When SnSi$_2$ [I$\bar{4}$m2, #119] (-1.5% isotropic strain within the (001) plane) is calculated with r²SCAN+SOC, the calculated energy band gap is 0.4 eV. We ran LDA on Pb$_2$SnTiO$_6$ [P4mm, #99] and found that its calculated energy band gap is 2.2 eV. When La$_3$Sc [Imm2, #44] (+2.4% [010] uniaxial strain, lateral dimensions fixed) is calculated with BLYP, the calculated energy band gap is 0.0 eV. When RuPdNi$_2$Si$_4$ [Pm, #6] is calculated with r2SCAN, the calculated energy band gap is 0.0 eV. When Na$_2$KS$_3$ [Amm2, #38] (uniaxially strained by +2.25% along [100]) is calculated with HSE06@PBE, the calculated energy band gap is 2.2 eV. When scandium aluminate (ScAlO$_3$) [R3c, #161] (under an applied pressure of 2 GPa) is calculated with r2SCAN, the calculated energy band gap is 5.3 eV. When LaAgZnAs$_2$ [P3m1, #156] (shear strain of +3.6% between the [1$\bar{1}$00] and [0001] directions) is calculated with HSE06@PBE, the calculated energy band gap is 0.7 eV. When ordered CdS$_{0.125}$Se$_{0.125}$Te$_{0.75}$ [Pmm2, #25] (+1% biaxial (100) strain at constant perpendicular cell length) is calculated with HSE06@PBE, the calculated energy band gap is 1.1 eV. We ran HSE06@PBE on Ga$_3$Al$_4$P$_2$As$_5$ [Cm, #8] (-3% biaxial (010) strain at constant perpendicular cell length) and found that its calculated energy band gap is 1.7 eV. When PdNiGeSi [Pmm2, #25] is calculated with AM05, the calculated energy band gap is 0.0 eV. We ran PBE+rVV10L on Na$_2$LiScF$_6$ [Fm$\bar{3}$m, #225] and found that its calculated energy band gap is 6.1 eV. When Ge2N2O [Imm2] (+1.5% uniaxial strain along [010]) is calculated with PBE, the calculated energy band gap is 2.4 eV. We ran HSE06 on ordered Ge$_{0.25}$Si$_{0.75}$ [P3m1, #156] and found that its calculated energy band gap is 1.1 eV. We ran LAK on YInGa2O6 [P-3m1] and found that its calculated energy band gap is 2.8 eV. We ran PBE0 on barium hydride fluoride (BaHF) [F$\bar{4}$3m, #216] (with the lattice vectors of SrHF) and found that its calculated energy band gap is 5.5 eV. We ran revPBE on ordered In$_{0.5}$Ga$_{0.5}$As [Aem2, #39] and found that its calculated energy band gap is 0.0 eV. In the lab, In0.5Ga0.5As (alloy) shows a band gap of 0.8 eV (polycrystal, 100 K, direct, n = 5e16 to 2.5e18 cm-3, photoconductivity). When ordered In$_{0.875}$Al$_{0.125}$P$_{0.875}$As$_{0.125}$ [Pm, #6] is calculated with revTPSS, the calculated energy band gap is 0.7 eV. We ran WC on Mn$_3$Co$_3$Sn$_2$ [P$\bar{4}$m2, #115] (-0.8% isotropic strain within the (001) plane) and found that its calculated energy band gap is 0.0 eV. We ran HSE06@PBE on La$_2$LuAlO$_6$ [C2/m, #12] (uniaxially strained by -0.8% along [001]) and found that its calculated energy band gap is 6.0 eV. When NbAs [I41md] is calculated with AM05, the calculated energy band gap is 0.0 eV. Experimentally, it has a band gap of 0 eV (a metal, no gap). We ran LAK on ordered In$_{0.6}$Ga$_{0.4}$P [I$\bar{4}$m2, #119] and found that its calculated energy band gap is 1.6 eV. We ran r²SCANh on SrZrO$_2$Te [P4/mmm, #123] and found that its calculated energy band gap is 2.8 eV. We ran LDA on Cs$_2$Pt$_3$S$_2$Se$_2$ [Fmm2, #42] and found that its calculated energy band gap is 1.4 eV. When ordered Hf$_{0.75}$Zr$_{0.25}$O$_2$ [Pmm2, #25] (uniaxially strained by +1% along [001]) is calculated with HSE06@PBE, the calculated energy band gap is 6.4 eV.